DFT-r2SCAN gives Li2CdGeS4 in Pmn21 a formation energy of -1.00 eV/atom.

Experiment gives K (Im-3m) a volume of 75.62 Å³/atom (diffraction). DFT-r2SCAN predicts that body-centered cubic potassium metal has a volume of 76.4 Å³/atom.

HSE06+D3 predicts that ordered In0.5Al0.5P in I-42d has a formation energy of -0.49 eV/atom.

Measurements on CsI (Pm-3m) find a = 4.56 Å (CsCl type (B2), 298 K). DFT-r2SCAN gives CsCl-type cesium iodide a lattice constant a of 4.611 Å.